{"formula": "C7Si6Sn", "sg": "R3m", "xc": "LDA", "remark": "doubtful: it includes the strain energy of another functional's geometry", "formation enthalpy [eV atom⁻¹]": -0.03}
{"formula": "trigonal tellurium", "sg": "P3121", "case": "+1% isotropic strain within the (0001) plane", "lab value": "unstrained Te (P3221): highest zone-centre phonon 141 cm⁻¹ (Raman at room temperature)", "xc": "CHGNet 0.3.0 (machine-learned potential)", "remark": "doubtful: it relaxed to a cell whose proportions differ from the given one's by over 8%; without LO-TO splitting", "highest phonon wavenumber at q = 0 (without LO–TO splitting) [cm^-1]": 137}
{"formula": "weberite-type Gd3O7Ta", "sg": "C2221", "xc": "PBE+U", "formation enthalpy [eV atom⁻¹]": -3.79}
{"formula": "AlNi2PTi2", "sg": "R3m", "xc": "LDA", "cell volume per atom [A^3/atom]": 13.8}
{"formula": "copper tungsten sulfide", "case": "2D sheet, biaxially strained in plane by +2%", "xc": "rev-vdW-DF2", "electron affinity χ [eV]": 4.26}
{"formula": "Al4SSeTe2", "sg": "P3m1", "case": "at 8 GPa", "xc": "LDA", "minimum optical phonon frequency ω_min at the Γ point (imaginary modes negative) [cm^-1]": 39.98}
{"formula": "CMoSiW", "sg": "P3m1", "xc": "LDA", "formation enthalpy [eV atom⁻¹]": -0.12}
{"formula": "Al2C2TaZr3", "sg": "P3m1", "case": "+1.5% strain applied along the [0001] axis", "xc": "r²SCAN", "mean ε_trans [%]": -0.382}
{"formula": "Ag2CuSn3", "sg": "P63/mmc", "xc": "r²SCAN", "formation enthalpy [eV atom⁻¹]": 0.07}
{"formula": "BaHfMgO6Ti", "sg": "F-43m", "xc": "GGA-PBEsol", "conduction-band effective mass [m₀]": 0.35}
{"formula": "Nb5Ti2", "sg": "C2/m", "xc": "MACE-MPA-0 (machine-learned potential)", "bulk modulus K [GPa]": 137}
{"formula": "Ca2N", "sg": "R-3m", "xc": "r²SCAN", "near-Fermi-level density of states (DOS, window half-width ≈ 0.2 eV) [states/eV per atom]": 0.263, "average vF [10⁵ m/s]": 5.193}
{"formula": "CoIn2Na3O6", "sg": "C2/m", "xc": "LAK", "remark": "doubtful", "conduction-band effective mass [m₀]": 3.40}
{"formula": "NiRu3Si4", "sg": "Pm", "case": "-3.6% isotropic strain within the (100) plane", "xc": "r2SCAN+rVV10", "near-Fermi-level density of states (DOS, window half-width ≈ 0.2 eV) [states/eV per atom]": 0.337}
{"formula": "GeSiSn2", "sg": "P-4m2", "xc": "r²SCAN", "remark": "doubtful: the gap is so narrow that the bands may be inverted", "direction-averaged hole mass mh (harmonic mean) [m₀]": 0.042}
{"formula": "Hg2MgZn3Se6", "sg": "P1", "case": "P1 order with 43% unlike pairs", "xc": "GGA-PBEsol", "theoretical density [g/cc]": 6.059, "average distance from each atom to its closest neighbor [angstrom]": 2.487, "lattice constant a [angstrom]": 7.169, "unit-cell parameter b [angstrom]": 9.236, "lattice constant c [angstrom]": 9.254}
{"formula": "Mg2Sb", "sg": "Fm-3m", "xc": "SevenNet-0 (machine-learned potential)", "minimum optical phonon frequency ω_min at the Γ point (imaginary modes negative) [cm^-1]": 144.6}
{"formula": "FePt3Pd2", "sg": "Pmmm", "xc": "EAM (force field)", "shear modulus (VRH average) [GPa]": 63.85, "polycrystalline Young's modulus (Hill) [GPa]": 176.9}
{"formula": "Ba2Hf3O9Sr", "sg": "P4/mmm", "xc": "SevenNet-l3i5 (machine-learned potential)", "formation enthalpy [eV atom⁻¹]": -3.38}
{"formula": "BrCl5Pb3", "sg": "Cmc21", "case": "at 4.5 GPa", "xc": "GGA-PBEsol", "cell volume per atom [A^3/atom]": 24.4}
{"formula": "Mn2Ir2O7", "sg": "Fd-3m", "xc": "PBE+U", "largest on-site spin moment [Bohr magnetons]": 4.540}
{"formula": "LuNi2Si2", "sg": "I4/mmm", "case": "constrained to the HfNi2Si2 lattice", "xc": "MS2", "near-Fermi-level density of states (DOS, window half-width ≈ 0.2 eV) [states/eV per atom]": 0.725}
{"formula": "NaCl-type barium sulphide", "case": "at 3 GPa", "lab value": "BaS (Fm-3m) at ambient pressure: volume 32.58 Å³/atom (diffraction)", "xc": "r²SCAN", "cell volume per atom [A^3/atom]": 31.2}
{"formula": "CoFe2Ni", "sg": "P4/mmm", "xc": "GGA-PBEsol", "cell volume per atom [A^3/atom]": 10.8}
{"formula": "C7GeSi6", "sg": "R3m", "xc": "GGA-PBEsol", "formation enthalpy [eV atom⁻¹]": -0.17}
{"formula": "BiHf2LiO6", "sg": "C2/m", "case": "(001)-plane biaxial strain: +1.6%, cell clamped out of plane", "xc": "HSE06@PBE", "calculated min. direct gap [eV]": 4.410}
{"formula": "dicobalt phosphide", "sg": "Fm-3m", "case": "(001)-plane biaxial strain: +2.25%, cell clamped out of plane", "xc": "PET-OMat-S (machine-learned potential)", "remark": "without LO-TO splitting", "highest phonon wavenumber at q = 0 (without LO–TO splitting) [cm^-1]": 366}
{"formula": "AuFeO8V2", "sg": "P21/m", "xc": "r²SCAN", "largest on-site spin moment [Bohr magnetons]": 3.970}
{"formula": "Ag3Au3Sn2", "sg": "P-6m2", "xc": "GGA-PBEsol", "formation enthalpy [eV atom⁻¹]": -0.07}
{"formula": "BiPd2Sb", "sg": "P-6m2", "xc": "r²SCAN", "near-Fermi-level density of states (DOS, window half-width ≈ 0.2 eV) [states/eV per atom]": 0.453, "average vF [10⁵ m/s]": 8.293}
{"formula": "Mg3O4Zn", "sg": "Pm-3m", "xc": "HSE", "calculated min. direct gap [eV]": 5.224}
{"formula": "I3La5Si5", "sg": "C2/m", "xc": "GGA-PBEsol", "lattice constant a [angstrom]": 23.84, "unit-cell parameter b [angstrom]": 4.198, "lattice constant c [angstrom]": 15.65, "theoretical density [g/cc]": 5.500, "average distance from each atom to its closest neighbor [angstrom]": 2.850, "interaxial angle β in the conventional cell [°]": 110.3}